Relaxed structures from a DFT study of Fe on Ga's site in GaP (F-43m)

They can include metastable forms and reference structures, such as a clean host or a free molecule. Learned potentials proposed many of the starting structures, and made any amorphous part.

A periodic cell (FeGa63P64, charge -2, atomic moments summing to 2.7 μB), relaxed in r2SCAN:
128
Lattice="-10.904 0 10.904 0 10.904 10.904 -10.904 10.904 0" pbc="T T T"
P -4.088 4.089 4.088
P -6.817 6.819 4.087
P -9.545 9.542 4.071
P -12.269 12.266 4.074
Ga -8.191 8.193 5.44
Ga -10.905 10.905 5.43
Ga -13.619 13.621 5.442
Ga -5.452 5.456 5.452
P -6.816 4.089 6.816
P -9.541 6.812 6.811
P -4.087 6.819 6.817
P -12.266 9.543 6.811
P -6.811 9.542 6.81
P -14.997 12.268 6.811
P -9.544 12.265 6.811
P -12.267 14.999 6.81
Ga -8.19 5.444 8.189
Ga -10.907 8.175 8.174
Ga -5.442 8.192 8.19
Ga -13.634 10.903 8.174
Ga -8.174 10.907 8.173
Ga -16.366 13.621 8.189
Ga -10.902 13.635 8.173
Ga -13.618 16.368 8.19
P -9.541 4.074 9.541
P -12.265 6.812 9.543
P -6.811 6.812 9.541
P -14.996 9.543 9.542
P -9.54 9.54 9.54
P -4.072 9.541 9.544
P -17.734 12.266 9.539
P -12.268 12.268 9.54
P -6.812 12.264 9.544
P -14.997 14.998 9.541
P -9.543 14.997 9.542
P -12.266 17.735 9.542
Fe -10.904 0.003 10.904
Ga -10.904 5.432 10.904
Ga -13.634 8.175 10.901
Ga -8.174 8.175 10.906
Ga -16.378 10.904 10.903
Ga -10.904 10.905 10.904
Ga -5.43 10.904 10.905
Ga -19.114 13.596 10.944
Ga -13.635 13.635 10.906
Ga -8.174 13.635 10.901
Ga -16.357 16.357 10.921
Ga -10.904 16.378 10.903
Ga -13.595 19.115 10.95
P -20.495 12.219 12.218
P -12.213 20.499 12.213
P -12.267 4.074 12.267
P -14.997 6.812 12.267
P -9.543 6.812 12.265
P -17.736 9.542 12.263
P -12.268 9.54 12.268
P -6.812 9.543 12.266
P -14.997 12.265 12.264
P -9.54 12.269 12.268
P -4.074 12.266 12.269
P -17.723 14.991 12.263
P -12.266 14.997 12.265
P -6.811 14.998 12.267
P -14.993 17.72 12.266
P -9.543 17.735 12.265
Ga -13.619 5.444 13.618
Ga -16.368 8.193 13.617
Ga -10.902 8.175 13.634
Ga -19.117 10.946 13.595
Ga -13.635 10.907 13.634
Ga -8.174 10.902 13.634
Ga -21.768 13.596 13.598
Ga -16.364 13.632 13.632
Ga -10.907 13.635 13.634
Ga -5.442 13.621 13.619
Ga -19.08 16.35 13.632
Ga -13.634 16.363 13.634
Ga -8.191 16.369 13.617
Ga -16.351 19.079 13.633
Ga -10.95 19.115 13.594
Ga -13.596 21.763 13.596
P -12.267 6.812 14.997
P -14.998 9.542 14.997
P -9.542 9.543 14.996
P -17.723 12.264 14.989
P -12.264 12.264 14.997
P -6.811 12.268 14.997
P -20.449 14.991 14.99
P -14.992 14.989 14.993
P -9.541 14.998 14.997
P -17.72 17.718 14.992
P -12.266 17.721 14.992
P -14.993 20.448 14.992
Ga -19.08 13.632 16.348
Ga -13.634 19.079 16.35
Ga -13.618 8.192 16.366
Ga -16.356 10.924 16.356
Ga -10.903 10.904 16.378
Ga -13.632 13.632 16.365
Ga -8.189 13.621 16.366
Ga -21.791 16.357 16.355
Ga -16.356 16.355 16.356
Ga -10.922 16.357 16.356
Ga -19.079 19.079 16.361
Ga -16.356 21.793 16.356
P -12.264 9.541 17.736
P -14.989 12.263 17.723
P -9.539 12.266 17.734
P -17.719 14.989 17.72
P -12.262 14.99 17.723
P -20.446 17.721 17.72
P -14.991 17.718 17.72
P -17.719 20.448 17.719
Ga -13.595 10.945 19.117
Ga -16.347 13.632 19.081
Ga -10.943 13.596 19.114
Ga -13.632 16.349 19.08
Ga -19.078 16.363 19.078
Ga -21.763 19.115 19.118
Ga -16.362 19.079 19.078
Ga -19.115 21.763 19.116
P -14.989 14.99 20.45
P -17.719 17.72 20.446
P -12.218 12.22 20.494
P -20.499 20.499 20.499
Ga -13.598 13.596 21.769
Ga -16.355 16.357 21.791
Ga -19.118 19.115 21.762

A periodic cell (FeGa63P64, atomic moments summing to 4.2 μB), relaxed in r2SCAN:
128
Lattice="-10.904 0 10.904 0 10.904 10.904 -10.904 10.904 0" pbc="T T T"
Ga -5.448 5.449 0.003
Ga -5.448 2.725 2.724
Ga -8.179 5.454 2.725
Ga -13.629 10.901 2.727
Ga -8.18 10.907 2.726
P -4.088 4.09 4.089
P -6.815 6.817 4.088
P -9.544 9.537 4.084
P -12.264 12.268 4.083
Ga -2.724 2.726 5.449
Ga -0.001 5.45 5.449
Ga -10.903 10.903 5.446
Ga -5.452 0.005 5.452
Ga -8.179 2.726 5.455
Ga -10.903 5.449 5.456
Ga -5.452 5.454 5.452
Ga -13.625 8.177 5.454
Ga -8.178 8.181 5.45
Ga -2.726 8.181 5.454
Ga -5.451 10.903 5.453
Ga -8.177 13.627 5.453
P -6.815 4.09 6.816
P -9.539 6.816 6.815
P -4.089 6.817 6.816
P -12.265 9.543 6.815
P -6.815 9.541 6.816
P -14.992 12.27 6.816
P -9.544 12.265 6.814
P -12.268 14.992 6.814
Ga -5.456 2.724 8.181
Ga -13.628 5.454 8.18
Ga -8.179 5.453 8.179
Ga -2.726 5.453 8.178
Ga -16.354 8.177 8.182
Ga -10.903 8.178 8.178
Ga -5.449 8.183 8.179
Ga -13.629 10.905 8.178
Ga -8.178 10.906 8.178
Ga -10.904 13.631 8.178
Ga -5.453 13.628 8.177
Ga -8.18 16.357 8.181
P -9.54 4.085 9.54
P -12.264 6.815 9.544
P -6.814 6.817 9.539
P -14.992 9.543 9.543
P -9.541 9.541 9.541
P -4.081 9.539 9.544
P -17.726 12.266 9.544
P -12.266 12.268 9.541
P -6.814 12.265 9.544
P -14.993 14.992 9.539
P -9.543 14.994 9.544
P -12.267 17.722 9.54
Ga -13.624 2.724 10.899
Ga -10.904 5.448 10.904
Ga -5.455 5.45 10.901
Ga -13.63 8.178 10.905
Ga -8.178 8.178 10.903
Ga -16.36 10.903 10.904
Ga -10.904 10.904 10.904
Ga -5.448 10.902 10.904
Ga -19.087 13.629 10.911
Ga -13.63 13.631 10.904
Ga -8.178 13.631 10.904
Ga -10.904 16.363 10.904
Ga -13.625 19.084 10.911
Fe -10.904 21.804 10.904
P -12.267 4.085 12.269
P -14.994 6.817 12.27
P -9.543 6.816 12.265
P -17.726 9.54 12.263
P -12.267 9.541 12.268
P -6.816 9.543 12.266
P -20.458 12.248 12.252
P -14.993 12.265 12.264
P -9.541 12.268 12.267
P -4.082 12.265 12.265
P -17.718 14.992 12.272
P -12.264 14.994 12.265
P -6.814 14.992 12.269
P -14.995 17.715 12.266
P -9.54 17.723 12.268
P -12.258 20.461 12.257
Ga -13.629 5.453 13.629
Ga -8.18 5.454 13.628
Ga -16.36 8.183 13.628
Ga -10.905 8.178 13.63
Ga -5.454 8.177 13.626
Ga -13.63 10.905 13.63
Ga -8.178 10.906 13.63
Ga -21.8 13.627 13.624
Ga -16.354 13.627 13.631
Ga -10.904 13.631 13.63
Ga -13.627 16.357 13.629
Ga -10.913 19.085 13.625
P -12.268 6.816 14.994
P -14.993 9.541 14.992
P -9.543 9.543 14.993
P -17.718 12.266 14.994
P -12.264 12.265 14.994
P -6.815 12.27 14.993
P -20.441 14.991 14.993
P -14.991 14.994 14.992
P -9.54 14.992 14.994
P -17.719 17.718 14.993
P -12.264 17.715 14.996
P -14.996 20.439 14.997
Ga -8.182 8.177 16.354
Ga -10.904 10.902 16.361
Ga -13.63 13.628 16.355
Ga -16.356 16.355 16.356
P -12.264 9.537 17.725
P -14.992 12.267 17.72
P -9.542 12.267 17.724
P -17.72 14.994 17.72
P -12.27 14.99 17.721
P -20.446 17.715 17.717
P -14.992 17.719 17.719
P -17.715 20.439 17.715
Ga -13.627 10.907 19.083
Ga -10.91 13.627 19.087
Ga -21.8 19.085 19.088
Ga -19.082 21.805 19.082
P -14.991 14.99 20.442
P -17.715 17.714 20.447
P -12.252 12.248 20.462
P -20.453 20.461 20.455
Ga -19.086 19.084 21.8

A periodic cell (FeGa26P27, charge -2, net moment 3 μB), relaxed in HSE06:
54
Lattice="-8.178 0 8.178 0 8.178 8.178 -8.178 8.178 0" pbc="T T T"
P -4.09 4.091 4.088
P -6.815 6.814 4.071
P -9.546 9.546 4.073
Ga -8.18 8.181 5.433
Ga -5.457 5.468 5.456
Ga -10.897 10.905 5.459
P -6.806 4.076 6.809
P -9.54 6.812 6.815
P -4.072 6.814 6.818
P -12.282 9.546 6.81
P -6.813 9.541 6.814
P -9.541 12.285 6.815
Ga -8.178 5.432 8.178
Ga -10.922 8.181 8.176
Ga -5.434 8.181 8.181
Ga -13.657 10.878 8.224
Ga -8.177 10.922 8.179
Ga -10.873 13.659 8.229
Fe -8.176 16.346 8.179
P -9.547 4.077 9.549
P -12.284 6.814 9.54
P -6.814 6.812 9.543
P -15.036 9.503 9.498
P -9.542 9.541 9.543
P -4.071 9.546 9.547
P -12.267 12.265 9.533
P -6.813 12.286 9.543
P -9.499 15.037 9.5
Ga -10.899 5.468 10.899
Ga -13.66 8.23 10.873
Ga -8.175 8.182 10.923
Ga -16.31 10.878 10.876
Ga -10.915 10.913 10.918
Ga -5.46 10.903 10.896
Ga -13.622 13.618 10.912
Ga -8.23 13.66 10.874
Ga -10.877 16.308 10.878
P -9.538 6.814 12.285
P -12.266 9.527 12.268
P -6.808 9.546 12.286
P -15.002 12.265 12.266
P -9.529 12.265 12.27
P -12.266 14.997 12.268
Ga -13.617 10.913 13.618
Ga -10.912 13.616 13.622
Ga -10.873 8.227 13.661
Ga -8.223 10.878 13.66
Ga -16.305 13.659 13.66
Ga -13.656 16.308 13.657
P -9.497 9.502 15.036
P -12.264 12.264 15.004
P -15.035 15.037 15.034
Ga -10.874 10.877 16.31
Ga -13.66 13.66 16.303

A periodic cell (FeGa26P27, charge -3, net moment 2 μB), relaxed in HSE06 with forces of up to 0.11 eV/Å left:
54
Lattice="-8.178 0 8.178 0 8.178 8.178 -8.178 8.178 0" pbc="T T T"
P -4.088 4.092 4.089
P -6.815 6.816 4.069
P -9.541 9.545 4.076
Ga -8.169 8.177 5.438
Ga -5.461 5.461 5.457
Ga -10.892 10.9 5.463
P -6.808 4.082 6.813
P -9.54 6.824 6.818
P -4.071 6.81 6.817
P -12.279 9.544 6.817
P -6.805 9.552 6.809
P -9.538 12.287 6.82
Ga -8.176 5.437 8.179
Ga -10.917 8.175 8.187
Ga -5.439 8.175 8.172
Ga -13.661 10.88 8.233
Ga -8.175 10.911 8.18
Ga -10.867 13.654 8.233
P -9.544 4.081 9.548
P -12.288 6.814 9.54
P -6.813 6.823 9.541
P -15.025 9.508 9.51
P -4.074 9.546 9.541
P -9.547 9.552 9.55
P -12.268 12.269 9.532
P -6.814 12.29 9.54
P -9.497 15.032 9.502
Ga -10.898 5.461 10.896
Ga -13.663 8.216 10.874
Ga -8.182 8.175 10.918
Ga -16.301 10.88 10.876
Ga -10.915 10.907 10.921
Ga -5.464 10.9 10.893
Ga -13.626 13.616 10.906
Ga -8.227 13.656 10.87
Ga -10.874 16.305 10.874
P -9.539 6.811 12.285
P -12.264 9.526 12.269
P -6.814 9.546 12.282
P -15 12.272 12.262
P -9.533 12.271 12.274
P -12.266 15.002 12.268
Ga -13.617 10.907 13.615
Ga -10.906 13.615 13.629
Ga -10.872 8.208 13.659
Ga -8.227 10.883 13.659
Ga -16.302 13.653 13.664
Ga -13.66 16.306 13.66
P -9.515 9.514 15.017
P -12.262 12.269 15.002
P -15.036 15.033 15.034
Fe -8.184 8.188 16.35
Ga -10.873 10.883 16.305
Ga -13.668 13.656 16.303

A periodic cell (FeGa26P27, charge -1, net moment 2 μB), relaxed in HSE06:
54
Lattice="-8.178 0 8.178 0 8.178 8.178 -8.178 8.178 0" pbc="T T T"
P -4.089 4.085 4.088
P -6.812 6.818 4.079
P -9.531 9.542 4.075
Ga -8.175 8.178 5.443
Ga -10.912 10.884 5.447
Ga -5.455 5.458 5.452
Ga -8.176 13.634 5.467
P -6.817 4.092 6.817
P -9.544 6.82 6.814
P -4.078 6.816 6.807
P -12.287 9.54 6.825
P -6.806 9.538 6.809
P -9.547 12.246 6.809
Ga -8.178 5.457 8.178
Fe -16.325 8.169 8.196
Ga -10.918 8.177 8.18
Ga -5.439 8.177 8.174
Ga -13.648 10.908 8.212
Ga -8.179 10.894 8.177
Ga -10.881 13.64 8.182
Ga -5.475 13.637 8.166
P -9.541 4.094 9.539
P -12.282 6.817 9.544
P -6.811 6.821 9.543
P -15.019 9.539 9.53
P -9.549 9.538 9.547
P -4.075 9.545 9.532
P -6.809 12.246 9.544
P -12.258 12.281 9.537
P -9.472 14.996 9.476
Ga -10.906 5.461 10.9
Ga -13.651 8.22 10.885
Ga -8.182 8.177 10.914
Ga -16.328 10.914 10.893
Ga -10.912 10.911 10.914
Ga -5.45 10.886 10.909
Ga -13.623 13.635 10.909
Ga -8.185 13.634 10.885
Ga -10.859 16.343 10.857
P -9.548 6.817 12.276
P -12.267 9.534 12.269
P -6.825 9.54 12.283
P -14.994 12.28 12.275
P -9.535 12.275 12.265
P -12.26 15.01 12.265
Ga -13.619 10.913 13.624
Ga -10.909 13.63 13.627
Ga -10.882 8.221 13.651
Ga -8.21 10.899 13.653
Ga -13.673 16.336 13.669
P -9.508 9.516 15.022
P -12.269 12.274 15.002
P -15.062 14.99 15.049
Ga -10.878 10.897 16.322

A periodic cell (FeGa26P27, charge -1, net moment 4 μB), relaxed in HSE06:
54
Lattice="-8.178 0 8.178 0 8.178 8.178 -8.178 8.178 0" pbc="T T T"
P -4.089 4.089 4.089
P -6.818 6.822 4.083
P -9.544 9.544 4.081
Ga -8.182 8.182 5.447
Ga -5.454 5.465 5.451
Ga -10.894 10.912 5.458
P -6.809 4.09 6.812
P -9.546 6.81 6.812
P -4.084 6.818 6.816
P -12.271 9.548 6.809
P -6.806 9.543 6.809
P -9.535 12.281 6.823
Ga -8.178 5.447 8.178
Ga -10.912 8.182 8.174
Ga -5.444 8.181 8.181
Ga -13.643 10.897 8.199
Ga -8.179 10.903 8.177
Ga -10.902 13.641 8.205
Fe -8.173 16.316 8.184
P -9.547 4.09 9.544
P -12.27 6.818 9.539
P -6.81 6.811 9.545
P -15.01 9.55 9.525
P -9.548 9.543 9.548
P -4.084 9.548 9.546
P -12.271 12.261 9.536
P -6.819 12.277 9.532
P -9.548 14.981 9.551
Ga -10.902 5.465 10.905
Ga -13.65 8.208 10.882
Ga -8.175 8.181 10.91
Ga -16.337 10.899 10.89
Ga -10.915 10.91 10.917
Ga -5.463 10.909 10.898
Ga -13.621 13.626 10.912
Ga -8.201 13.637 10.901
Ga -10.893 16.341 10.891
P -9.538 6.821 12.276
P -12.267 9.524 12.267
P -6.811 9.542 12.277
P -14.997 12.261 12.263
P -9.533 12.262 12.272
P -12.264 15.006 12.268
Ga -13.616 10.91 13.62
Ga -8.199 10.897 13.646
Ga -16.331 13.639 13.632
Ga -10.913 13.622 13.624
Ga -13.64 16.339 13.643
Ga -10.883 8.21 13.652
P -9.517 9.542 15.012
P -12.261 12.259 15.004
P -14.985 14.982 14.986
Ga -10.886 10.892 16.333
Ga -13.632 13.64 16.33

A periodic cell (FeGa26P27, charge +1), relaxed in HSE06:
54
Lattice="-8.178 0 8.178 0 8.178 8.178 -8.178 8.178 0" pbc="T T T"
Ga -2.703 2.713 0.033
Ga -5.447 5.46 0.027
Ga -2.729 0.049 2.728
Ga -5.452 2.741 2.727
Ga -0.032 2.717 2.706
Ga -8.155 5.46 2.731
Ga -2.733 5.463 2.733
P -4.089 4.093 4.088
P -6.813 6.826 4.091
P -9.536 9.543 4.102
Ga -5.45 0.05 5.45
Ga -2.727 2.742 5.449
Ga -5.446 5.463 5.443
Ga -0.028 5.462 5.448
Ga -8.15 2.712 5.477
Ga -10.898 5.448 5.457
Ga -8.176 8.178 5.462
Ga -2.708 8.178 5.47
Ga -5.452 10.903 5.453
P -6.814 4.106 6.812
P -9.542 6.813 6.814
P -4.095 6.826 6.813
P -12.25 9.543 6.819
P -6.814 9.545 6.814
P -9.535 12.265 6.819
Ga -5.471 2.717 8.141
Ga -2.731 5.461 8.145
Ga -8.178 5.463 8.178
Ga -10.893 8.178 8.181
Ga -5.463 8.179 8.177
Ga -8.177 10.899 8.179
Fe -8.171 16.286 8.185
P -15.102 9.442 9.429
P -9.542 4.105 9.544
P -12.263 6.824 9.544
P -6.813 6.813 9.543
P -9.542 9.545 9.543
P -4.102 9.543 9.537
P -12.272 12.256 9.537
P -6.819 12.268 9.538
P -9.483 15.066 9.479
Ga -5.456 5.449 10.9
Ga -13.643 8.179 10.89
Ga -8.179 8.179 10.894
Ga -10.902 10.904 10.904
P -9.542 6.826 12.263
P -12.264 9.546 12.269
P -6.82 9.545 12.255
P -14.996 12.257 12.263
P -9.536 12.255 12.275
P -12.266 14.99 12.269
P -12.258 12.255 14.997
P -9.426 9.432 15.112
P -15.052 15.067 15.055

A periodic cell (FeGa26P27, charge +1, net moment 2 μB), relaxed in HSE06 with forces of up to 0.11 eV/Å left:
54
Lattice="-8.178 0 8.178 0 8.178 8.178 -8.178 8.178 0" pbc="T T T"
Ga -2.743 0.047 2.737
Ga -5.458 2.749 2.724
Ga -0.016 2.711 2.724
Ga -2.716 5.437 2.723
Ga -8.17 5.469 2.739
Ga -5.42 8.176 2.758
P -4.088 4.09 4.09
P -6.803 6.81 4.099
P -9.538 9.539 4.109
Ga -5.436 0.046 5.438
Ga -2.721 2.75 5.455
Ga -5.46 5.435 5.458
Ga -10.897 5.463 5.462
Ga -8.167 8.174 5.46
Ga -5.464 10.905 5.462
P -6.83 4.064 6.818
P -9.53 6.815 6.821
P -4.104 6.816 6.801
P -12.243 9.54 6.819
P -6.824 9.545 6.826
P -9.537 12.285 6.82
Fe -8.173 0.006 8.173
Ga -5.453 2.712 8.159
Ga -8.177 5.445 8.179
Ga -13.608 5.464 8.193
Ga -2.737 5.476 8.156
Ga -10.893 8.171 8.186
Ga -5.462 8.175 8.173
Ga -8.174 10.925 8.181
Ga -2.73 10.887 8.175
P -9.536 4.065 9.53
P -6.825 6.817 9.537
P -9.531 9.545 9.53
P -4.11 9.543 9.539
P -12.268 12.26 9.549
P -6.814 12.29 9.541
P -12.252 6.811 9.556
P -14.967 9.48 9.562
P -9.552 15.011 9.555
Ga -5.464 5.461 10.891
Ga -8.186 8.178 10.898
Ga -10.889 10.905 10.897
P -9.551 6.816 12.26
P -6.817 9.541 12.252
P -12.265 9.566 12.269
P -14.989 12.263 12.263
P -9.548 12.267 12.272
P -12.268 14.981 12.264
Ga -8.193 5.476 13.624
Ga -10.925 8.188 13.611
Ga -8.186 10.885 13.629
P -9.558 9.49 14.983
P -12.262 12.26 14.983
P -14.961 15.004 14.993

A periodic cell (FeGa26P27, charge +1, net moment 4 μB), relaxed in HSE06:
54
Lattice="-8.178 0 8.178 0 8.178 8.178 -8.178 8.178 0" pbc="T T T"
Ga -2.724 0.035 2.723
Ga -5.45 2.736 2.728
Ga -8.178 5.449 2.738
P -4.088 4.087 4.09
P -6.813 6.812 4.083
P -9.532 9.539 4.093
Ga -5.45 5.463 5.449
Ga -5.453 0.035 5.455
Ga -8.178 2.732 5.457
Ga -2.727 2.734 5.451
Ga -10.899 5.468 5.458
Ga -8.171 8.18 5.453
Ga -5.455 10.909 5.455
P -6.814 4.088 6.812
P -9.533 6.816 6.82
P -4.082 6.814 6.812
P -12.262 9.538 6.825
P -6.82 9.54 6.82
P -9.543 12.263 6.813
Ga -10.898 2.733 8.181
Ga -5.456 2.737 8.175
Ga -13.618 5.451 8.181
Ga -8.177 5.455 8.179
Ga -2.738 5.451 8.172
Ga -10.901 8.178 8.185
Ga -5.455 8.179 8.172
Ga -8.177 10.917 8.179
Fe -8.172 16.319 8.185
P -9.541 4.087 9.545
P -12.273 6.814 9.545
P -6.82 6.818 9.538
P -15.016 9.525 9.515
P -9.536 9.539 9.536
P -4.094 9.537 9.534
P -12.275 12.257 9.547
P -6.811 12.266 9.544
P -9.547 14.971 9.544
Ga -8.176 2.736 10.9
Ga -10.907 5.463 10.906
Ga -5.457 5.466 10.897
Ga -13.634 8.202 10.902
Ga -8.185 8.18 10.903
Ga -10.9 10.909 10.901
P -9.542 6.811 12.273
P -12.265 9.547 12.269
P -6.821 9.538 12.263
P -14.985 12.259 12.258
P -9.548 12.258 12.279
P -12.267 14.992 12.267
Ga -8.181 5.449 13.619
Ga -10.898 8.201 13.634
P -9.511 9.518 15.024
P -12.255 12.257 14.987
P -14.99 14.972 14.988

A periodic cell (FeGa26P27, net moment 1 μB), relaxed in HSE06:
54
Lattice="-8.178 0 8.178 0 8.178 8.178 -8.178 8.178 0" pbc="T T T"
Ga -2.712 0.031 2.715
Ga -5.458 2.732 2.728
Ga -2.716 5.425 2.721
Ga -8.176 5.478 2.725
Ga -8.164 10.873 2.724
Ga -5.427 8.173 2.76
P -4.09 4.081 4.094
P -6.803 6.805 4.109
P -9.536 9.538 4.107
Ga -2.755 8.181 5.43
Ga -5.471 0.03 5.471
Ga -5.463 5.424 5.47
Ga -10.906 5.456 5.458
Ga -8.173 8.169 5.463
Ga -10.903 10.911 5.461
Ga -5.459 10.911 5.461
P -6.829 4.052 6.828
P -9.537 6.807 6.826
P -4.102 6.809 6.808
P -12.257 9.536 6.826
P -6.82 9.543 6.824
P -9.541 12.276 6.82
Fe -8.182 0.062 8.183
Ga -8.182 5.432 8.184
Ga -13.642 5.478 8.188
Ga -2.715 5.482 8.175
Ga -10.901 8.168 8.19
Ga -5.459 8.171 8.177
Ga -13.644 10.869 8.196
Ga -8.18 10.913 8.184
Ga -2.722 10.873 8.157
P -9.536 4.049 9.537
P -6.823 6.809 9.539
P -9.54 9.543 9.543
P -4.101 9.54 9.538
P -12.268 12.271 9.541
P -6.817 12.276 9.547
P -9.476 15.053 9.49
P -12.256 6.806 9.559
P -14.995 9.434 9.55
Ga -5.457 5.456 10.905
Ga -8.187 8.17 10.903
Ga -10.903 10.912 10.903
P -9.555 6.809 12.26
P -6.825 9.54 12.261
P -12.27 9.562 12.27
P -14.997 12.274 12.276
P -9.545 12.277 12.265
P -12.27 14.999 12.271
Ga -8.186 5.483 13.646
Ga -8.206 10.879 13.636
P -9.546 9.454 14.986
P -12.274 12.274 14.998
P -15.052 15.054 15.065

A periodic cell (FeGa26P27, net moment 5 μB), relaxed in HSE06:
54
Lattice="-8.178 0 8.178 0 8.178 8.178 -8.178 8.178 0" pbc="T T T"
Ga -2.721 2.72 0.001
Ga -5.45 5.451 0.008
Ga -2.731 0.01 2.732
Ga -5.455 2.73 2.73
Ga -8.18 5.452 2.735
Ga -2.726 5.453 2.727
Ga -8.178 10.899 2.724
P -4.093 4.095 4.094
P -6.816 6.817 4.093
P -9.541 9.542 4.094
Ga -5.454 0.01 5.454
Ga -2.729 2.731 5.454
Ga -10.904 5.447 5.459
Ga -5.458 5.454 5.459
Ga -0.005 5.453 5.452
Ga -8.18 8.177 5.456
Ga -5.452 10.903 5.455
P -6.821 4.084 6.821
P -9.543 6.815 6.82
P -4.091 6.818 6.817
P -12.268 9.542 6.82
P -6.816 9.54 6.818
P -9.542 12.265 6.82
Ga -5.461 2.721 8.183
Ga -8.18 5.452 8.182
Ga -2.733 5.453 8.177
Ga -10.907 8.178 8.183
Ga -5.455 8.178 8.181
Ga -8.181 10.901 8.182
Fe -8.177 16.325 8.186
P -9.541 4.086 9.543
P -12.269 6.817 9.548
P -6.819 6.815 9.546
P -15.008 9.527 9.531
P -9.544 9.54 9.547
P -4.092 9.542 9.543
P -12.27 12.261 9.543
P -6.819 12.266 9.545
P -9.551 14.987 9.551
Ga -5.458 5.448 10.905
Ga -13.634 8.188 10.906
Ga -8.181 8.178 10.909
Ga -10.908 10.902 10.911
P -9.545 6.817 12.272
P -12.269 9.538 12.272
P -6.819 9.543 12.272
P -14.998 12.262 12.271
P -9.54 12.261 12.273
P -12.269 14.987 12.272
Ga -10.903 8.189 13.638
Ga -8.187 10.897 13.642
P -9.526 9.522 15.017
P -12.268 12.261 15.002
P -14.988 14.987 14.992

A periodic cell (FeGa26P27, charge -2, net moment 3 μB), relaxed in DD-RSH-CAM:
54
Lattice="-8.178 0 8.178 0 8.178 8.178 -8.178 8.178 0" pbc="T T T"
Fe -8.175 8.178 0.003
P -4.09 4.092 4.088
P -6.816 6.819 4.072
P -9.542 9.545 4.078
Ga -8.177 8.175 5.439
Ga -5.452 5.464 5.45
Ga -10.903 10.895 5.453
P -6.809 4.097 6.811
P -9.541 6.824 6.815
P -4.073 6.817 6.817
P -12.278 9.546 6.814
P -6.811 9.54 6.812
P -9.539 12.27 6.817
Ga -8.178 5.448 8.178
Ga -10.917 8.175 8.179
Ga -5.439 8.174 8.177
Ga -13.637 10.903 8.2
Ga -8.178 10.897 8.178
Ga -10.891 13.625 8.204
P -9.545 4.097 9.546
P -12.283 6.818 9.54
P -6.812 6.822 9.543
P -9.544 9.54 9.545
P -4.077 9.545 9.542
P -14.984 9.577 9.55
P -12.269 12.272 9.539
P -6.816 12.271 9.539
P -9.539 14.974 9.54
Ga -10.905 5.464 10.905
Ga -13.644 8.209 10.889
Ga -8.179 8.174 10.916
Ga -16.334 10.902 10.897
Ga -10.909 10.904 10.912
Ga -5.454 10.894 10.901
Ga -13.625 13.624 10.908
Ga -8.205 13.625 10.892
Ga -10.887 16.324 10.887
P -9.538 6.818 12.283
P -12.265 9.537 12.269
P -6.814 9.545 12.279
P -14.995 12.272 12.264
P -9.537 12.271 12.273
P -12.266 15.009 12.268
Ga -10.888 8.207 13.646
Ga -13.622 10.904 13.625
Ga -8.2 10.9 13.64
Ga -16.33 13.625 13.643
Ga -10.906 13.624 13.627
Ga -13.647 16.324 13.647
P -9.547 9.572 14.987
P -12.261 12.271 14.997
P -14.994 14.974 14.994
Ga -10.894 10.9 16.333
Ga -13.641 13.625 16.329

A periodic cell (FeGa26P27, charge -3, net moment 4 μB), relaxed in DD-RSH-CAM with forces of up to 0.11 eV/Å left:
54
Lattice="-8.178 0 8.178 0 8.178 8.178 -8.178 8.178 0" pbc="T T T"
P -4.089 4.099 4.089
P -6.822 6.821 4.08
P -9.532 9.547 4.074
Ga -8.174 8.181 5.449
Ga -10.912 10.879 5.449
Ga -5.455 5.469 5.456
P -6.808 4.086 6.802
P -9.54 6.82 6.822
P -4.075 6.815 6.825
P -12.289 9.548 6.824
P -6.811 9.55 6.811
P -9.543 12.27 6.801
Fe -8.174 0.007 8.181
Ga -8.176 5.431 8.181
Ga -10.914 8.18 8.181
Ga -5.444 8.181 8.176
Ga -13.64 10.912 8.213
Ga -8.175 10.907 8.181
Ga -10.877 13.633 8.201
P -12.281 6.817 9.527
P -6.812 6.822 9.536
P -9.542 9.547 9.543
P -4.068 9.546 9.532
P -12.259 12.273 9.54
P -9.537 14.984 9.54
P -9.55 4.085 9.554
P -14.98 9.571 9.555
P -6.81 12.274 9.555
Ga -10.906 5.469 10.899
Ga -13.652 8.191 10.89
Ga -8.178 8.181 10.911
Ga -16.321 10.902 10.899
Ga -10.912 10.901 10.919
Ga -5.446 10.88 10.908
Ga -13.628 13.613 10.907
Ga -8.203 13.643 10.891
Ga -10.892 16.327 10.896
P -9.535 6.817 12.273
P -12.261 9.524 12.27
P -6.82 9.545 12.284
P -14.996 12.27 12.271
P -9.537 12.271 12.26
P -12.265 15 12.267
Ga -13.618 10.902 13.617
Ga -8.214 10.9 13.635
Ga -16.333 13.639 13.643
Ga -10.907 13.613 13.63
Ga -13.638 16.324 13.643
Ga -10.875 8.187 13.651
P -9.55 9.571 14.983
P -12.273 12.272 14.996
P -15.002 14.981 14.989
Ga -10.894 10.908 16.324
Ga -13.654 13.636 16.329
